Q: What does ωB97M-V//ωB97X-D3(BJ) give for the gas-phase dissociation AlMe(NH2) → Al(NH2) + CH3 (remark: not checked against measurements)?
A: The bond cleavage energy at 0 K is 1.53 eV.

Task: estimate the TASK result for V_O near the a-HfO$_{2}$/a-Al$_{2}$O$_{3}$ interface (distance to interface 2 = 0.5 Å, in a-HfO$_{2}$, nearest neighbors 1 × Al, 3 × Hf) (remark: one site in one model; the same calculation in HSE06 missed its lab check).
Answer: effective U for charge state 0 0.62 eV

Task: estimate the B2GP-PLYP-D3(BJ)//ωB97X-D3(BJ) result for the gas-phase DI process e⁻ + CoI(CO)$_{3}$ → 2e⁻ + CoI(CO)$_{2}$⁺ + CO (remark: not checked against measurements; a ground state's spin is unsure; an electronic state is unsure).
Answer: thermochemical reaction threshold ΔE(0 K) 10.17 eV

Task: estimate the r²SCAN+rVV10//rev-vdW-DF2 result for CHCCHCHC adsorbed on Co(0001) (remark: the same calculation in rev-vdW-DF2 missed its lab check).
Answer: ΔE$_{f}$ [CH$_{4}$(g)/H$_{2}$(g) reference] 6.34 eV

Q: What does ωB97M-V//ωB97X-D3(BJ) give for the gas-phase dissociative ionization e⁻ + GeCl2(OtBu) → GeCl2⁺ + OtBu + 2 e⁻ (remark: not checked against measurements)?
A: The thermochemical reaction threshold ΔE(0 K) is 11.83 eV.

Q: What does r2SCAN give for wurtzite-type AlN with lithium substituted on 4.17% and titanium on 8.33% of the cation sites (unstressed, disorder represented by a single Al$_{42}$Ti$_{4}$Li$_{2}$N$_{48}$ quasirandom cell) (remark: the same calculation in r2SCAN+rVV10 missed its lab check)?
A: The high-frequency relative permittivity ε$_{∞}$ perpendicular to c is 4.55 and the ε$_{∞}$,∥ is 4.81.

Q: What does r2SCAN give for a Ga atom (bonded to 4 O; 3.57 Å from the defect) at an O vacancy holding two H (charge +2; as one H on metal and a hydroxyl; the missing O was bonded to 1 In and 2 Ga; nearest metals Ga at 1.6 Å, Ga at 2.0 Å, In at 2.6 Å, Ga at 3.2 Å and Ga at 3.3 Å) in amorphous mixed oxide of indium, gallium and zinc in the atomic proportions 1:4:1 (remark: not checked against measurements; a learned potential made the glass; without the cell's charged background, about 0.2 eV higher per unit of positive charge; with the core hole its sign may differ)?
A: The initial-state gallium 1s core-electron binding energy minus its mean value in the film without defects is 0.48 eV and the Ga 1s binding energy shift without final-state effects, relative to the same atom in the absence of the defect is 0.16 eV.

Task: estimate the vdW-DF2 result for F$_{2}$ on a distorted clean cubic TaN(100) surface (coverage 0.65 per nm², reacted: split into 2 × F (on Ta), 1 F-F bond opened) (remark: the thin slab distorts; the surface is metastable, as it has a lower form).
Answer: shortest F(adsorbate)-Ta(surface) bond length 1.93 angstrom

Q: What does harmonic transition-state theory on rev-vdW-DF2 give for the reaction of adsorbed hfac with adsorbed CH$_{3}$OH to give adsorbed Hhfac and adsorbed CH$_{3}$O on Rh(211) (Hhfac: hexafluoroacetylacetone (enol), hfac: hexafluoroacetylacetonate) (remark: this method missed its lab check on barriers)?
A: The log10 of the forward rate coefficient in s⁻¹ per surface site at 200 °C, for unit coverages of the reactants is 9.4, the log10 of the forward rate coefficient in s⁻¹ per surface site at 300 °C, for unit coverages of the reactants is 9.9, the log10 of the forward rate coefficient in s⁻¹ per surface site at 400 °C, for unit coverages of the reactants is 10.2 and the log10 k$_{b}$ (s⁻¹ per site, unit coverages) at 300 °C is 7.6.

Q: What does RPBE on rescaled r²SCAN geometries give for H$_{\mathrm{i}}$ diffusion in trigonal NTa$_{2}$ (space group P$\bar{3}$1m) (remark: not checked against measurements; reaching this path from the most stable site may cost more)?
A: The migration barrier for 3D diffusion without ZPE correction is 0.82 eV and the migration energy E$_{m}$ for three-dimensional diffusion including r2SCAN ZPE is 0.91 eV.

Q: What does PBEsol give for L12 Ga$_{3}$Sc (space group Pm$\bar{3}$m) (remark: not checked against measurements)?
A: The λ is 0.565, the transport e-ph coupling strength λ$_{tr}$ is 0.566 and the ω$_{log}$ is 16.8 meV.
Experiment gives Ga3Sc (Pm-3m) an electron–phonon coupling constant of 0.45 (by McMillan's formula, inverted McMillan formula from Tc and the Debye temperature).

Task: estimate the LDA on r²SCAN+rVV10 geometries result for Y substituting for Hf paired with an O vacancy at the 180° domain wall on (010) in polar orthorhombic (Pca2₁) HfO$_{2}$ (X$_{2}$^- mode changes sign across the DW, polar layers unshifted (locally Pbca), q = +1, pair at (0, 0, 0) and (-0.25, -0.25, -0.25) in the nonpolar reference cell, O_3c site, 1 pair/53 Å² of DW) (remark: not checked against measurements; uncorrected for its images' field, which can attract the wall).
Answer: E$_{b}$ to the domain wall (positive if attractive) -0.013 eV and energy difference between the two domains (absolute value) 0.653 eV

Task: estimate the HSE06 on r²SCAN geometries result for an O atom (bonded to 3 Ga; to 1 In and 2 Ga without the defect; 2.37 Å from the defect) at an O vacancy holding two H (charge 0; as two H on metals; the missing O was bonded to 4 Ga; nearest metals Ga at 1.6 Å, Ga at 2.1 Å, Ga at 2.3 Å, Ga at 2.3 Å and Ga at 3.2 Å) in In-Ga-O in the amorphous phase (In:Ga at. ratio 1:2) (remark: such values missed their lab check; a learned potential made the glass).
Answer: ¹⁷O NMR quadrupolar coupling parameter C_Q -3.61 MHz

Task: estimate the r²SCAN ΔSCF on r²SCAN+rVV10 geometries result for a C atom (in C8H26N4Zr; bonded to 3 H and N; one of 8 alike) of reacted Zr(NMe2)4 (turned into C8H26N4Zr (with H2 from the slab, on O)) on α-cristobalite SiO$_{2}$(101) surface with 4.9 single silanol groups per nm² (coverage = 0.61/nm2) (remark: not checked against measurements; other products may be lower).
Answer: binding-energy shift of the C 1s photoelectron peak relative to the C site bonded to 3 H and N in the gas-phase TDMAZ precursor 0.39 eV, carbon 1s binding-energy shift due to initial-state effects, relative to C bonded to 3 H and N in an isolated TDMAZr molecule 0.95 eV and final-state (screening) part of the C 1s shift (relative to C bonded to 3 H and N in gaseous Zr(NMe2)4) -0.56 eV

Task: estimate the PBEsol result for P$_{\mathrm{i}}$ diffusion in AsGa (path: the lowest for long-range travel, charge -1) (remark: the same calculation in r2SCAN missed its lab check).
Answer: ΔP$_{min}$, lowest principal value of the transition-state elastic dipole tensor less the orientational average of the ground-state one (P > 0 for expansion) -4.7 eV, intermediate principal component of the activation elastic dipole, saddle point minus orientation-averaged ground state (positive if it expands the crystal) 3.8 eV and max. principal value of the migration dipole tensor, transition state minus orientational average of the ground state (> 0 for expansion) 5.1 eV

Q: What does r2SCAN give for the C-Cu pair (C$_{\mathrm{Si}}$–Cu$_{\mathrm{i}}$) in Si (μ$_{tot}$(q = 0) = 1 μB, μ$_{tot}$(q = -1) = 0 μB, q = 0 in a metastable atomic configuration) (remark: one charge is never the lowest (negative U); the pair isn't bound at some charges; one vibration describes it poorly; such barriers missed their lab check, and real ones can be far lower)?
A: The classical electron-capture energy barrier from the crossing of the configuration-coordinate curves, initial charge 0 is 0.03 eV, the electron capture barrier from Marcus theory (initial charge state 0) is 0.01 eV and the nonradiative hole capture barrier in the Marcus approximation, charge state -1 before capture is 0.03 eV.